Simulation summary

At the HSE06 level, KZn4P3 (R-3m) shows a computed least direct gap of 1.42 eV.
At the r2SCAN+U+rVV10 level, MoO3 (P6_3/m) shows a computed least direct gap of 3.40 eV. In the lab, MoO3 (orthorhombic alpha-MoO3, Pnma) shows a smallest direct gap of 3.2 eV (nanostructure, diffuse reflectance spectroscopy).
At the HSE06 level, Hf3ZrO8 (I-42m) shows a computed least direct gap of 6.19 eV.
At the HSE06 level, SrCaPrSbO6 (P-1) (remark: 4f levels left out) shows a computed least direct gap of 5.64 eV.
At the r2SCAN level, SrTiSiO5 (C2/c) shows a computed least direct gap of 3.41 eV.
According to HSE06, Cs2GeTe3 (C2/m) has a computed least direct gap of 1.65 eV, a computed band gap with spin-orbit coupling of 1.49 eV, a density of 4.13 g/cm³ and an energy above competing phases of 0 meV/atom.
According to HSE06, Ra2Bi2O7 (Imma) has a computed least direct gap of 1.56 eV and a computed band gap with spin-orbit coupling of 1.25 eV.
At the r2SCAN level, KV3O8 (P2_1/m) shows a computed least direct gap of 2.48 eV. Experimentally, KV3O8 (P21/m) has a smallest direct gap of 2.23 eV (powder, diffuse reflectance).
At the HSE06 level, ZnSnN2 (P3m1) shows a computed least direct gap of 2.05 eV, a computed band gap with spin-orbit coupling of 1.77 eV, a density of 7.27 g/cm³ and an energy above competing phases of 172 meV/atom.
According to HSE06, Ba3NdInO6 (R-3c) (remark: 4f levels left out) has a computed least direct gap of 4.73 eV.
At the HSE06 level, CdZnO2 (I-42d) shows a computed least direct gap of 1.48 eV, a computed band gap with spin-orbit coupling of 1.47 eV, a density of 6.25 g/cm³ and an energy above competing phases of 30 meV/atom.
According to HSE06, CuHgI3 (C2221) has a computed least direct gap of 1.81 eV.
At the r2SCANh level, LiZn5V5O17(SO4) (P1) shows a computed least direct gap of 3.59 eV, a density of 4.07 g/cm³ and an energy above competing phases of 31 meV/atom.
At the HSE06 level, X2-Lu2SiO5 shows a computed least direct gap of 6.32 eV. Experimentally, Lu2SiO5 (C2/c) has an optical gap of 6.6 eV (8 K).
According to r2SCANh, La8PdTa6MoO32 (P1) has a computed least direct gap of 1.83 eV, a computed band gap with spin-orbit coupling of 1.81 eV, a density of 7.46 g/cm³ and an energy above competing phases of 30 meV/atom.
According to HSE06, half-Heusler HfPtSn has a computed least direct gap of 2.46 eV and a computed band gap with spin-orbit coupling of 1.12 eV.
At the HSE06 level, TlBiSi2O6 (C2/c) shows a computed least direct gap of 4.15 eV.
According to HSE06, RbCa2AsI2 (P-3m1) has a computed least direct gap of 2.37 eV.
At the HSE06 level, calcium-ferrite-type CaGa2O4 shows a computed least direct gap of 5.19 eV, a computed band gap with spin-orbit coupling of 5.10 eV, a density of 5.63 g/cm³ and an energy above competing phases of 43 meV/atom.
According to HSE06, Fe2Ga2S5 (P-3m1) has a computed least direct gap of 2.08 eV.
At the r2SCAN+U level, PbCdV2O8 (C2/m) shows a computed least direct gap of 2.28 eV.
At the HSE06 level, CdB6O10 (P2_13) shows a computed least direct gap of 6.01 eV.
According to HSE06, NaLiCaZrF8 (C2) has a computed least direct gap of 8.62 eV and a density of 3.50 g/cm³.
According to HSE06, MgBe2Te3 (Cc) has a computed least direct gap of 3.43 eV.